Calculated properties

| formula | symmetry | system | theory | remark | result | measured |
|---|---|---|---|---|---|---|
| cubic CdTe | - | - | DFT (LDA) | - | cell volume per atom 32.6 Å³/atom | volume 34.01 Å³/atom (diffraction) |
| rhombohedral Zn2SnMg2O5 | No. 160 | - | HSEsol+SOC | - | cell volume per atom 12.6 Å³/atom | - |
| monoclinic TiHf2SSe5 | No. 8 | at a pressure of 6 GPa | r²SCAN+D3(BJ) | - | cell volume per atom 21.0 Å³/atom | - |
| tetragonal ordered LiMgAs0.5P0.5 | No. 115 | 1/1 superlattice | DFT (r2SCAN) | - | harmonic average of the effective mass of holes over crystal directions 0.373 m_0 | - |
| trigonal Cu5Be3S6Se2 | No. 156 | - | DFT (r2SCAN) | without LO-TO splitting | highest Γ-point phonon frequency 561 cm-1 | - |
| tetragonal ordered CuGa0.5Al0.5S2 | No. 82 | - | hybrid DFT (HSE06) | - | cell volume per atom 18.8 Å³/atom | - |
| Rb2PdTe2 | Immm | - | DFT (PBEsol) | - | computed band-gap energy 0.53 eV | - |
| triclinic Ga3AlCaO7 | No. 1 | +2% strain along [010], no Poisson relaxation | hybrid DFT (HSE06) | - | computed lowest direct band-gap energy E_dir 4.634 eV; strain-induced change in total energy 2.589 meV atom⁻¹; stress along the uniaxial loading direction (positive for tension) 3.143 GPa | - |
| monoclinic SO2 | No. 4 | at a pressure of 6 GPa | r²SCAN+D3(BJ) | without LO-TO splitting | highest Γ-point phonon frequency 1298 cm-1 | SO2 (Aea2) at ambient pressure: highest zone-centre phonon 1322 cm⁻¹ (infrared absorption) |
| monoclinic ordered YHf0.75Zr0.25Bi | No. 12 | - | DFT (PBEsol) | - | density of states within about 0.4 eV of the Fermi energy 0.924 states/eV per atom; Voigt–Reuss–Hill shear modulus 41.06 GPa; Young's modulus (Voigt–Reuss–Hill average) 105.5 GPa; νH 0.285; longitudinal acoustic velocity (polycrystalline average) 3.713 km/s; vt (polycrystal) 2.035 km/s | - |
| cubic AlLiRb2Cl6 | No. 225 | - | WC | - | computed lowest direct band-gap energy E_dir 3.998 eV | - |
| orthorhombic NiFrH | No. 63 | - | DFT (PBEsol) | without LO-TO splitting | highest Γ-point phonon frequency 1500 cm-1 | - |
| rhombohedral Al3PtTa2 | No. 166 | - | EAM (force field) | doubtful: it relaxed to a cell whose proportions differ from the given one's by over 8% | cell volume per atom 16.9 Å³/atom | - |
| cubic InCd2Ca | No. 225 | at the lattice parameters of CaAg2In | r²SCAN-L | - | density of states within about 0.2 eV of the Fermi energy 0.318 states/eV per atom | - |
| monoclinic SnZnPb2Se4 | No. 10 | - | hybrid DFT (HSE06) | - | cell volume per atom 26.1 Å³/atom | - |
| orthorhombic SnNi5 | No. 65 | - | DFT (r2SCAN) | - | cell volume per atom 11.9 Å³/atom | - |
| tetragonal Al2InPAs2 | No. 119 | at the lattice parameters of GaAl2PAs2 | HSE06@PBE | - | computed band-gap energy 1.90 eV | - |
| rhombohedral NbKO3 | No. 148 | - | DFT (r2SCAN) | - | frequency of the lowest Γ-point optical mode (negative values denote imaginary frequencies) 116.8 cm-1; average electronic part of the relative permittivity 3.589; n_avg (long-wavelength limit, mean over directions) 1.894; refractive index difference ne − no -0.322 | NbKO3 (Amm2): electronic permittivity 4.69, refractive index 2.33 (at 633 nm); NbKO3 (orthorhombic, Amm2): size of the birefringence 0.1789 (single crystal, at 532 nm) |
| Ni2In-type CaH2 | No. 194 | unrelaxed symmetry: Cmcm | DFT (PBEsol) | - | computed lowest direct band-gap energy E_dir 2.069 eV | - |
| orthorhombic VScO2Cl2 | No. 25 | - | PBEsol+DMFT | - | maximum long-time d-shell magnetic moment in the paramagnetic phase 1.971 μB; largest equal-time local magnetic moment of any d shell 2.166 μB | - |
| tetragonal Cu3Ti5 | No. 123 | - | DFT (PBEsol) | without LO-TO splitting | highest Γ-point phonon frequency 297 cm-1 | - |
| HgGaI | P3m1 | - | r²SCAN+rVV10 | - | density of states within about 0.2 eV of the Fermi energy 0.027 states/eV per atom; Voigt–Reuss–Hill shear modulus 9.02 GPa; Young's modulus (Voigt–Reuss–Hill average) 23.34 GPa; single-crystal elastic constant C11 34.06 GPa; single-crystal elastic constant C12 12.71 GPa; single-crystal elastic constant C13 14.76 GPa | - |
| cubic Ru4NiCo3 | No. 229 | - | MACE-MPA-0 (machine-learned potential) | without LO-TO splitting | highest Γ-point phonon frequency 237 cm-1 | - |
| CaAuCu | Imm2 | - | hybrid DFT (HSE06) | - | frequency of the lowest Γ-point optical mode (negative values denote imaginary frequencies) 58.95 cm-1 | - |
| hexagonal GaTi4Ge | No. 187 | - | DFT (PBEsol) | - | computed band-gap energy 0.00 eV | - |
| PbZn3Se2STe | Cm | - | PET-MAD-S 1.6 (machine-learned potential) | - | Voigt–Reuss–Hill shear modulus 17.34 GPa; Young's modulus (Voigt–Reuss–Hill average) 46.14 GPa; νH 0.331; longitudinal acoustic velocity (polycrystalline average) 3.443 km/s; vt (polycrystal) 1.732 km/s; Debye temperature ΘD from the average sound velocity 195.5 K | - |
| monoclinic MoVNbO8 | No. 8 | - | DFT (PBEsol) | doubtful: the cell and its end members may not have kept one structure | ΔE_mix vs. Cm V2MoO8 and Cm Nb2MoO8 7.272 meV atom⁻¹ | - |
| Mo4AlSnC2 | P-6m2 | - | optB88-vdW | - | density of states within about 0.2 eV of the Fermi energy 0.696 states/eV per atom | - |
| orthorhombic PtPd2ReO6 | No. 65 | - | hybrid DFT (HSE06) | doubtful: it relaxed to a cell whose proportions differ from the given one's by over 8% | frequency of the lowest Γ-point optical mode (negative values denote imaginary frequencies) -183.8 cm-1 | - |
| trigonal NiS2 | No. 164 | - | DFT (LDA) | doubtful: it relaxed to a cell whose proportions differ from the given one's by over 8% | density of states within about 0.2 eV of the Fermi energy 0.461 states/eV per atom; average band velocity magnitude at EF 4.802 10⁵ m/s | - |
| Na2GaAlO4 | I-4 | - | DFT (LDA) | doubtful | harmonic average of the effective mass of holes over crystal directions 2.890 m_0 | - |
| tetragonal NiHf4 | No. 87 | at a pressure of 6 GPa | DFT (PBEsol) | - | density of states within about 0.2 eV of the Fermi energy 1.135 states/eV per atom | - |